Calculated properties

Q: What does DFT-r2SCAN give for Al$_3$Cu$_2$Ru (Fmm2)?
A: The formation energy per atom is -0.22 eV/atom.

Task: estimate the PET-MAD-S 1.6 (machine-learned potential) result for ZrSiS (P4/nmm) (+0.8% biaxial strain in the (110) plane).
Answer: wavenumber of the lowest-lying optical phonon at the Brillouin zone centre (negative if imaginary) 130.5 1/cm

Q: What does DFT-PBEsol give for Ga$_2$NiPt (P4/mmm) (remark: doubtful)?
A: The lattice parameter c is 5.942 Å.

Task: estimate the HSE06@PBE result for ordered Sn$_{0.75}$Ge$_{0.25}$O$_2$ (Immm) (+1.5% shear strain between [010] and [100]).
Answer: calculated energy band gap 2.43 eV

Q: What does DFT-r2SCAN give for AlInScN$_3$ (P$\bar{3}$m1) (P-3m1 order with 17% unlike pairs)?
A: The crystal density is 5.886 g/cm3, the average nearest-neighbor distance is 2.178 Å, the lattice parameter a is 3.119 Å and the lattice parameter c is 30.65 Å.

Experimentally, Co (Fm-3m) has a Debye temperature of 410 K (cubic).
Q: What does optB86b-vdW give for β-Co?
A: The θ$_D$^el is 518.7 K.

Task: estimate the PET-OMat-S (machine-learned potential) result for an ultrathin sheet of NbS$_2$ (+3% biaxial strain in its plane) (remark: without LO-TO splitting).
Answer: highest phonon wavenumber at q = 0 (without LO–TO splitting) 353 1/cm

In the lab, La (Fm-3m) shows a bulk modulus of 24.8 GPa (fcc).
Q: What does DFT (LDA) give for fcc La (Fm-3m)?
A: The bulk modulus B is 29 GPa.

Q: What does PBE+U give for Mn5SbO8 (R-3m)?
A: The highest spin magnetic moment among all atomic sites is 4.570 μB.

Experiment gives Na3Sb (P63/mmc) at ambient pressure a volume of 29.48 Å³/atom (diffraction).
Q: What does DFT (LDA) give for Na$_3$Sb (Pmm2) (at 2 GPa)?
A: The cell volume per atom is 24.6 A^3/atom.

Task: estimate the EAM (force field) result for CuAgCo$_2$ (R3m) (+2% biaxial strain in the (0001) plane).
Answer: cell volume per atom 13.4 A^3/atom

Task: estimate the GLLB-SC result for ordered Ge$_{0.75}$Si$_{0.25}$O$_2$ (C2) (+2% biaxial strain in the (001) plane, other dimensions held).
Answer: direction-averaged hole mass m$_h$ (harmonic mean) 2.926 m_e

In the lab, unstrained GeTe (R3m) shows a highest zone-centre phonon of 123 cm⁻¹ (Raman).
Q: What does revPBE give for alpha-GeTe (R3m) (+0.75% biaxial strain in the (0001) plane) (remark: without LO-TO splitting)?
A: The highest phonon wavenumber at q = 0 (without LO–TO splitting) is 154 1/cm.

Q: What does PET-OMat-S+D3(BJ) (machine-learned potential) give for ordered In$_{0.5}$Ga$_{0.5}$Te (P$\bar{6}$m2) (remark: without LO-TO splitting)?
A: The highest phonon wavenumber at q = 0 (without LO–TO splitting) is 269 1/cm.

Q: What does DFT-PBE give for Ba2BiTaO6 (R-3) (+1% biaxial strain in the (0001) plane)?
A: The lattice strain Δd/d$_0$ of the (0001) planes is -0.906 %.

Task: estimate the optB88-vdW result for AlB$_2$As$_3$ (P$\bar{6}$m2) (at 6 GPa).
Answer: density of states N(E) averaged over approximately E$_F$ ± 0.4 eV 0.261 states/eV per atom

Q: What does PET-OMat-S (machine-learned potential) give for SnGeSi$_4$ (Imm2) (-1.5% biaxial strain in the (001) plane) (remark: without LO-TO splitting)?
A: The highest phonon wavenumber at q = 0 (without LO–TO splitting) is 460 1/cm.

Task: estimate the DFT-PBE result for Al2SiO5 (Pnnm) (-2.25% biaxial strain in the (001) plane, other dimensions held).
Answer: direction-averaged hole mass m$_h$ (harmonic mean) 3.254 m_e, E(ε) − E(0) 12.31 meV atom⁻¹ and average in-plane stress (tensile positive) -7.940 GPa

Task: estimate the GLLB-SC result for PtRbCsCl$_6$ (F$\bar{4}$3m).
Answer: calculated energy band gap 3.53 eV

Q: What does PET-MAD-S 1.6 (machine-learned potential) give for NaSbSe2 (P2/c)?
A: The cell volume per atom is 27.3 A^3/atom.

Q: What does PBE+SOC give for an ultrathin sheet of MoSe$_2$?
A: The ionization energy is 5.21 eV.

Q: What does PBE+D3(BJ) give for PtTiTe$_4$ (P2/m)?
A: The formation energy per atom is -0.43 eV/atom.

Q: What does PET-MAD-S 1.6 (machine-learned potential) give for Ga5Al2N7 (R-3m)?
A: The VRH shear modulus G is 162.2 GPa, the modulus of elasticity (Hill average) is 401.4 GPa, the elastic tensor component C$_{11}$ is 525.8 GPa, the elastic tensor component C$_{12}$ is 145.3 GPa, the elastic tensor component C$_{13}$ is 91.90 GPa and the elastic tensor component C$_{33}$ is 578.0 GPa.

Task: estimate the DFT-PBE result for SnTiBa$_2$O$_6$ (P4mm) (+1% biaxial strain in the (001) plane).
Answer: lattice parameter a 5.840 Å, lattice parameter c 4.178 Å, crystal density 6.260 g/cm3, average nearest-neighbor distance 2.163 Å, distance from barium to the closest atom in its first coordination shell 2.892 Å and maximum distance from Ba to its first-shell neighbors 2.985 Å